First-principles data

compound & space group & case & theory & volume [Å3/atom] & observed \\
\hline
CsK$_{3}$H$_{3}$Br & Pmmm, no. 47 & - & r2SCAN & 29.5 & - \\
Ga$_{2}$AlBSb$_{4}$ & P3m1, no. 156 & - & PBEsol & 25.9 & - \\
Ca$_{2}$TaNbO$_{7}$ & Cm, no. 8 & - & r2SCAN+D3(BJ) & 15.8 & - \\
HfNiCuIn & F-43m & -2% biaxial strain in the (001) plane & optB86b-vdW & 15.4 & - \\
In3Al2P5 & I-4m2 & -1% biaxial strain in the (001) plane & PBEsol & 23.1 & - \\
Sr$_{2}$CuO$_{3}$ & Immm, no. 71 & +2% uniaxial strain along [001] & r2SCAN & 14.6 & unstrained Sr2CuO3 (Immm): volume 14.54 Å³/atom (diffraction) \\
MoGaSb & I4mm, no. 107 & - & r2SCAN+D3(BJ)+SOC & 16.9 & - \\
ordered ZrTa$_{0.5}$Nb$_{0.5}$Ge & Immm, no. 71 & +3% biaxial strain in the (001) plane & HSE06 & 19.3 & - \\
CdI2-type SiS$_{2}$ & P-3m1, no. 164 & - & r2SCAN+D3(BJ) & 18.0 & SiS2 (I-42d): volume 21.34 Å³/atom (diffraction) \\
ordered Ti$_{2}$BiSb$_{2.5}$As$_{0.5}$ & Amm2, no. 38 & - & BEEF-vdW & 22.2 & - \\
ordered InAs$_{0.5}$Sb$_{0.5}$ & Cm, no. 8 & - & vdW-DF-cx & 32.2 & - \\
kesterite Cu$_{2}$ZnSnSe$_{4}$ & - & - & PBEsol & 22.6 & Cu2ZnSnSe4 (I-42m): volume 22.93 Å³/atom (diffraction) \\
Nb$_{3}$In & Pm-3n, no. 223 & at 6 GPa & r2SCAN & 18.1 & Nb3In (Pm-3n) at ambient pressure: volume 18.64 Å³/atom (diffraction) \\
NbAl$_{2}$ & P6/mmm, no. 191 & - & r2SCAN & 16.2 & - \\
Pd3Bi & Pmmn & - & r2SCAN-L & 17.7 & - \\
YSc3Ag4 & P4/mmm & - & PBEsol & 20.3 & - \\
CuSi2P3 & Imm2 & at 3 GPa & r2SCAN & 17.3 & - \\
KCO$_{3}$ & R-3c, no. 167 & - & r2SCAN & 17.5 & KCO3 (P21/c): volume 14.96 Å³/atom (diffraction) \\
Sr$_{2}$CaIn$_{3}$Bi$_{6}$ & C2/m, no. 12 & - & r2SCAN & 30.8 & - \\
ordered PbS$_{0.8}$Te$_{0.2}$ & C2/m, no. 12 & - & r2SCAN & 28.2 & - \\
KLiO & F-43m, no. 216 & - & PBEsol & 16.0 & - \\
In$_{2}$Al$_{5}$P$_{3}$Sb$_{4}$ & R3m, no. 160 & - & PBEsol & 26.7 & - \\
AcBr$_{2}$I & Cmcm, no. 63 & +2% uniaxial strain along [010] & PBEsol & 33.3 & - \\
AlGa4NPAs3 & Cm & - & PET-OMat-S (machine-learned potential) & 20.2 & - \\